First-principles data

crystal	symmetry	system	functional	volume per atom [Å³ per atom]	expt.
Ta3PdNi2	P4/mmm	-	GGA-PBEsol	14	-
Cl3 Hg1 K1	Pm-3m	-	SCAN+rVV10	29	-
Al2 As3 In2 P1	Cmm2	-	PBEsol+D3(BJ)	24	-
La2 O7 Si2	P21	-	SevenNet-0 (machine-learned potential)	12	La2 O7 Si2 (P-1): volume 13.17 Å³/atom (diffraction)
Mg1 Pb1 Sn1 Te3	P3m1	+1.5% uniaxial strain along [0001]	PET-OMat-S (machine-learned potential)	32	-
Be4 Fe1 Ge1	F-43m	-	LAK	9	-
Ga1 Pt4 Sc5	P4/mmm	-	MS-B86bl	18	-
Nb2 Si2 Ta1	P4/mbm	+0.8% biaxial strain in the (110) plane	GGA-PBEsol	16	-
Fe1 Ni1	Pm-3m	-	MACE-MPA-0 (machine-learned potential)	12	Fe1 Ni1 (P4/mmm): volume 11.49 Å³/atom (diffraction)
Al2 As5 B2 Sb1	R3m	-	N12	20	-
O7 Sn2 Ta2	C2/m	+2% biaxial strain in the (001) plane	r²SCAN	14	unstrained O7 Sn2 Ta2 (Fd-3m): volume 13.08 Å³/atom (diffraction)
Co4 Ni3 Pt1	C2/m	-1.5% biaxial strain in the (100) plane	EAM (force field)	11	-
Mo1 Ni5	P-62m	at 5 GPa	SevenNet-l3i5 (machine-learned potential)	11	-
Y2Sc2O	P4/mmm	at 8 GPa	GGA-PBEsol	19	-
As1 Se1 U1	P4/nmm	-	MACE-MPA-0 (machine-learned potential)	22	volume 22.11 Å³/atom (diffraction)
Cu1 P1 Pt5	P4/mmm	-	r²SCAN	15	-
Pt5 Ru1	C2/m	at 16 GPa	r²SCAN	14	-
Ge12 Pb1 Sn3	P3m1	-1% uniaxial strain along [11-20]	GGA-PBEsol	26	-
V7Cu	I4/mmm	-	optB88-vdW	13	-
Al3 As3 B1 Sb1	Amm2	-	MACE-MPA-0 (machine-learned potential)	22	-
Co1 Ni1 Ru2 Si4	Cmmm	-	SevenNet-0 (machine-learned potential)	12	-
Mg1 Mo1 N2	P3m1	P3m1 order with 25% unlike pairs	GGA-PBEsol	10	Mg1 Mo1 N2 (P63/mmc): volume 9.68 Å³/atom (298 K, diffraction)
Nb	Fd-3m	-	r²SCAN	19	Nb (Im-3m): volume 18.07 Å³/atom (diffraction)
O6 Sb2 Zn1	C2/m	at 20 GPa	HSE	11	O6 Sb2 Zn1 (P42/mnm) at ambient pressure: volume 11.19 Å³/atom (diffraction)
C18H4Cl4As4S4	P-1	at 0.5 GPa	rVV10	15	-
Cu4 Ge4 Y3	Immm	-	r²SCAN	17	-
Ir1 Zr1	P4/mmm	-	HSE	18	Ir1 Zr1 (Pm-3m): volume 18.26 Å³/atom (diffraction)
Mo3 Ta3 W2	Imm2	+0.5% biaxial strain in the (010) plane	EAM (force field)	17	-
Al2 La1 O6 Y1	Imm2	at 12 GPa	GGA-PBEsol	10	-
Ni1 Sc5	P63/mmc	-	MACE-MPA-0 (machine-learned potential)	22	-
Cd1 Pb5 Te6	P-3m1	at 2 GPa	GGA-PBEsol	31	-
Co1 Hf1 Nb1 Si2	C2/m	-	GGA-PBEsol	15	-